Simulation summary

With HSEsol, we obtain for Ru3Co3Ni (I4mm, #107) a calculated Eg of 0.00 eV.
With r2SCAN+D3(BJ), we obtain for ordered ZrSnS2.5Se1.5 (P3m1, #156) an atomic volume of 23.9 Å^3/atom.
Calculations on bcc sulfur(VI) fluoride (at 2 GPa) with rev-vdW-DF2 yield a calculated Eg of 5.88 eV.
Calculations on MnCo2Al (P4_2/mmc, #131) with r2SCAN yield a ΔEf of -0.35 eV per atom. As measured, MnCo2Al (alloy, Pm-3m) has a formation enthalpy of -110.4 kJ/mol (298 K, high-temperature direct synthesis calorimetry).
With HISS, we obtain for carbon bisulfide (P4_2/mnm, #136) (at 1 GPa) (remark: doubtful) a directionally averaged hole effective mass (harmonic mean) of 0.808 m_0.
Calculations on Zr6CrSb2 (P-62m) (-1.5% uniaxial strain along [1-100], other dimensions held) with r2SCAN yield a calculated Eg of 0.00 eV.
With SCAN+rVV10, we obtain for InAlB2P4 (P3m1) (-3% biaxial strain in the (0001) plane) a density of states within about 0.2 eV of the Fermi energy of 0.171 states/eV per atom, an energy relative to the unstrained structure of 21.95 meV per atom and an avg. in-plane stress (+ = tension) of -6.825 GPa.
With PET-OMat-S (machine-learned potential), we obtain for Zr4ZnSnC2 (P-6m2, #187) a G_Hill of 61.88 GPa, an E_Hill of 156.3 GPa, an elastic tensor component C11 of 223.4 GPa, an elastic tensor component C12 of 75.15 GPa, an elastic tensor component C13 of 61.08 GPa and an elastic tensor component C33 of 161.3 GPa.
Calculations on stannous selenide (I4/mmm, #139) with PBEsol yield a lattice parameter a of 4.204 Å, a c-axis lattice parameter of 12.57 Å, a density of 5.913 g cm⁻³, an average nearest-neighbor distance of 2.726 Å and a minimum nearest-neighbour distance for Sn of 2.726 Å. In the lab, SnSe (Pnma) shows a density of 6.18 g/cm³ (theoretical (fully dense) density).
Calculations on La2InTe (Pmmm) with r2SCAN yield a density of states within about 0.2 eV of the Fermi energy of 0.734 states/eV per atom, an average Fermi velocity of 3.507 10⁵ m/s and an energy relative to the Cmcm phase of 86.50 meV per atom.
Calculations on Rb2SiH6 (Fm-3m, #225) with BLYP yield a directionally averaged hole effective mass (harmonic mean) of 1.697 m_0, a G_Hill of 8.45 GPa, an E_Hill of 21.28 GPa, an elastic tensor component C11 of 26.31 GPa and an elastic tensor component C12 of 8.92 GPa.
With PBEsol, we obtain for YbMnSb2 (P4/nmm) (spins parallel) an atomic volume of 21.8 Å^3/atom.
Calculations on NbPdSi (Pnma) (+1% uniaxial strain along [100]) with r2SCAN+D3(BJ)+SOC yield a density of states within about 0.4 eV of the Fermi energy of 0.516 states/eV per atom, an energy relative to the unstrained structure of 0.922 meV per atom and a uniaxial stress (+ tensile, − compressive) of 1.978 GPa.
With HSE06, we obtain for ordered ZrTa1.5Nb0.5N (P4mm, #99) (-1.6% biaxial strain in the (001) plane) a density of states within about 0.2 eV of the Fermi energy of 0.440 states/eV per atom.
With r2SCAN, we obtain for ordered Sn0.5Ge0.5O2 (I-4, #82) (remark: doubtful: two programs disagree under PBEsol) an isotropic Poisson ratio (VRH) of 0.271.
With PBEsol, we obtain for Ba2CaAs2 (Ibam, #72) a CBM effective mass of 0.26 m_0.
Calculations on Ag4In4S6TeSe (P1) with HSE06 yield a calculated smallest direct gap of 1.294 eV.
With Stillinger-Weber (force field), we obtain for ordered Cd0.5Zn0.5Se0.75Te0.25 (C2, #5) (-1% biaxial strain in the (001) plane) an atomic volume of 26.3 Å^3/atom.
Calculations on C2HCl5 (Pnma, #62) (at 2 GPa) with r2SCAN+D4 (remark: doubtful) yield a CBM effective mass of 2.15 m_0.
Calculations on NbCoNi2Al4 (P4/mmm, #123) with PBEsol+DMFT yield a largest paramagnetic-state d-shell local moment at long times of 0.530 μ_B, a max. instantaneous d moment of 1.725 μ_B and an effective mass enhancement of 1.558.
With PBEsol, we obtain for gadolinium orthovanadate (P4/nbm, #125) a largest on-site spin moment of 6.885 μ_B.
Calculations on LuGa2Al4P7 (Imm2, #44) with PBEsol yield a directionally averaged hole effective mass (harmonic mean) of 0.492 m_0.
With PBEsol+SOC, we obtain for Rh4NiCu (P3m1, #156) a calculated Eg of 0.00 eV.
With PBEsol, we obtain for PuCoC2 (Amm2) (+0.75% biaxial strain in the (001) plane) (remark: without LO-TO splitting) a highest optical phonon frequency at Γ of 1215 cm⁻¹.